DFT results

rev-vdW-DF2 gives YAu3 (Pmmn) a lattice constant a of 5.013 Å, a lattice constant b of 6.155 Å and a lattice constant c of 5.119 Å.

optB88-vdW gives Ba2GdInTe5 (Cmc21) a lattice constant a of 4.584 Å, a lattice constant b of 20.329 Å and a lattice constant c of 14.207 Å. In experiments on it, a = 4.501, b = 20.064, c = 14.078 Å (153 K, diffraction, on the paper's own axes).

RPBE gives ScPd (Pm-3m) a lattice constant a of 3.348 Å. In the lab, it shows a = 3.283 Å (diffraction).

SCAN predicts that V6O13 (C2/m) has a lattice constant a of 11.846 Å, a lattice constant b of 3.653 Å, a lattice constant c of 10.112 Å and a cell angle β of 100.76 degrees. When it is measured, a = 11.922, b = 3.68, c = 10.138 Å (on the paper's own axes).